Simulation summary

At the r2SCAN level, silver copper sulfide (AgCuS) (Cmcm) shows a modulus of rigidity (G) of 16 GPa and an E of 45 GPa.
At the r2SCAN level, BaCaSiO₄ (P3m1) shows an average volume per atom of 15 Å^3/atom. As measured, BaCaSiO4 (P63mc) has a volume of 13.17 Å³/atom (diffraction).
According to r2SCAN, Si3N4 (R-3) has an average volume per atom of 10 Å^3/atom. In experiments on Si3N4 (P63/m), the volume is 10.42 Å³/atom (diffraction).
At the HSE06 level, kotoite-type Mg₃(BO₃)₂ shows a heat of formation of -2.8 eV per atom.